When K2PdF3Br (Amm2, No. 38) is calculated with HSE, the average volume per atom is 21.2 Å³/atom. When TiHfTaSe6 (Cm, No. 8) is calculated with r²SCAN+D3(BJ), the average volume per atom is 23.0 Å³/atom. When PbAlO3 (Pm-3m, No. 221) is calculated with r²SCAN, the average volume per atom is 10.7 Å³/atom. When KNi2TeSe (Cmcm) is calculated with SevenNet-0 (machine-learned potential), the average volume per atom is 23.0 Å³/atom. When Cd4SeS2Te (Cm, No. 8) is calculated with r²SCAN, the average volume per atom is 28.6 Å³/atom. When Cd2Pt3Si (R-3m, No. 166) is calculated with r²SCAN, the average volume per atom is 16.7 Å³/atom. When K2HgSnTe4 (I-42m, No. 121) is calculated with HSE, the average volume per atom is 35.4 Å³/atom. When Na2ThP2 (P-3m1, No. 164) is calculated with GGA-PBEsol, the average volume per atom is 24.0 Å³/atom. When WMn2Si (Cmmm, No. 65) is calculated with BEEF-vdW, the average volume per atom is 12.2 Å³/atom. We ran PET-OMAD-S (machine-learned potential) on Ba2Mg2PbGe (Imma, No. 74) and found that its average volume per atom is 30.5 Å³/atom. When Sr2TcO4 (I4/mmm) is calculated with SevenNet-l3i5 (machine-learned potential), the average volume per atom is 14.1 Å³/atom. We ran GGA-PBEsol on ordered Al0.5Ga0.5O (Imm2, No. 44) and found that its average volume per atom is 13.2 Å³/atom. When Fe6GaGe (Fm-3m, No. 225) is calculated with r²SCAN-L, the average volume per atom is 12.0 Å³/atom. We ran r²SCAN on Mg2Zn6SeSTe6 (Cm, No. 8) and found that its average volume per atom is 27.6 Å³/atom. We ran PBEsol+D3 on Ca6S2OCl6 (P-31m) and found that its average volume per atom is 22.9 Å³/atom. We ran HISS on Y3Pd2Mg (P4/mmm, No. 123) and found that its average volume per atom is 23.8 Å³/atom. When PdCuIn4 (P4/mmm, No. 123) is calculated with HSE, the average volume per atom is 21.6 Å³/atom. As measured, MoP (P-6m2) has a volume of 14.35 Å³/atom (diffraction). We ran SevenNet-l3i5 (machine-learned potential) on WC-type molybdenum monophosphide and found that its average volume per atom is 14.6 Å³/atom. We ran rev-vdW-DF2 on LaOBiS2 (P4/nmm, No. 129) and found that its average volume per atom is 22.8 Å³/atom. As measured, Rb2PdBr6 (Fm-3m) has a volume of 27.94 Å³/atom (diffraction). We ran HSE on vacancy-ordered double perovskite Rb2PdBr6 (Fm-3m) and found that its average volume per atom is 33.3 Å³/atom. We ran HSE on ordered Rh5Si0.5Ge2.5 (Pm, No. 6) and found that its average volume per atom is 13.8 Å³/atom. When Li2CdSiSe4 (I-42m, No. 121) is calculated with SCAN, the average volume per atom is 23.8 Å³/atom. We ran GGA-PBEsol on Cs3Ag3AsP (R3m, No. 160) and found that its average volume per atom is 31.1 Å³/atom. When YScIn2N4 (P4mm, No. 99) is calculated with r²SCAN, the average volume per atom is 12.9 Å³/atom.